Computed values

1. MgTi₂C (112̄0) surface (space group R3̄m), 4.6 Å thick film: HSE computed electronic band gap 0.00 eV
2. HfNbWC3 (space group P3m1), (11-20) surface, 7.9 Å film: GGA-PBEsol computed electronic band gap 0.00 eV
3. V₂MoMn (110) surface (space group F4̄3m), 4.2 Å thick film: HSE computed electronic band gap 0.00 eV
4. Ni₂AgIn (101̄0) surface (space group P3̄m1), 14.6 Å thick film: GGA-PBEsol computed electronic band gap 0.00 eV
5. HfMoSi (101̄0) surface (space group P6̄2m), 6.1 Å thick film: HSEsol computed electronic band gap 0.00 eV
6. ordered Ca₃Sn₀.₂₅Si₀.₇₅O (space group Pm): HSE computed electronic band gap 0.54 eV
7. Fe₅Co₃PdNi (110) surface (space group P4mm), 5.7 Å thick film: HISS computed electronic band gap 0.00 eV
8. Sr4Zn (space group I4/mmm): GGA-PBEsol computed electronic band gap 0.00 eV
9. WAg (space group Cmme), (110) surface, 10.3 Å film: HSEsol computed electronic band gap 0.00 eV
10. ordered KInI₀.₅Br₂.₅ (space group P1): HISS+SOC computed electronic band gap 2.31 eV
11. Sr2PdNiAs4 (space group Amm2), (110) surface, 7.8 Å film: HISS computed electronic band gap 0.00 eV
12. Zn₂Cr₃O₈ (100) surface (space group C2/m), 4.7 Å thick film: rMS-RPBEl computed electronic band gap 0.00 eV
13. NaBC (112̄0) surface (space group P6₃/mmc), 4.2 Å thick film: HISS computed electronic band gap 1.62 eV
14. Sr₂AgPdAu₈ (space group P6̄m2): BEEF-vdW computed electronic band gap 0.00 eV
15. Pt₆CuNi₃Al₆ (space group I4mm): GGA-PBEsol computed electronic band gap 0.00 eV
16. Ba₂ZnSn (010) surface (space group P2₁/m), 14.4 Å thick film: HSE (remark: doubtful: the gap is so narrow that the bands may be crossed or inverted) computed electronic band gap 0.12 eV
17. Y₂Nb₂C₃ (space group C2/m): HSE computed electronic band gap 0.00 eV
18. NiWP₂ (101̄0) surface (space group P6₃/mmc), 11.5 Å thick film: GGA-PBEsol computed electronic band gap 0.00 eV
19. La₃Pd₂Sn₄ (space group C2/m): HSE computed electronic band gap 0.00 eV
20. LaY₄Au₅ (110) surface (space group P4/mmm), 10.0 Å thick film: r²SCAN computed electronic band gap 0.00 eV
21. NaPoSe2 (space group I41/amd), (101) surface, 5.3 Å film: r²SCAN computed electronic band gap 0.00 eV
22. YCoAl₂ (001) surface (space group Cmcm), 3.5 Å thick film: WC computed electronic band gap 0.00 eV
23. Hg₂ZnTe₃ (100) surface (space group I4̄m2), 11.2 Å thick film: PBEsol+D3 computed electronic band gap 0.65 eV
24. SrMg₂In₆ (100) surface (space group Immm), 8.9 Å thick film: r²SCAN+SOC computed electronic band gap 0.00 eV
25. CaCd2TeO6 (space group R3): HSE computed electronic band gap 3.36 eV
26. monoclinic indium orthoniobate (010) surface, 5.8 Å thick film: HSE03 computed electronic band gap 4.44 eV
27. Ag3In (space group I4/mmm), (100) surface, 6.2 Å film: v2-sregTM computed electronic band gap 0.00 eV
28. MgZn₂O₃ (101̄0) surface (space group P3̄m1), 10.4 Å thick film: HSE computed electronic band gap 1.35 eV; vs measured: MgZn2O3 (alloy, P63mc): band gap 3.99 eV (film, optical transmission)
29. NbRhCuIn (space group F4̄3m): HSE computed electronic band gap 0.35 eV
30. LiBeN (space group P21/c), (001) surface, 7.1 Å film: HISS computed electronic band gap 2.83 eV
31. pentamagnesium digallide (space group C2/c): HSE12s computed electronic band gap 0.00 eV
32. SrLaAgSTe2 (space group Cmcm), (010) surface, 7.2 Å film: GGA-PBEsol computed electronic band gap 1.09 eV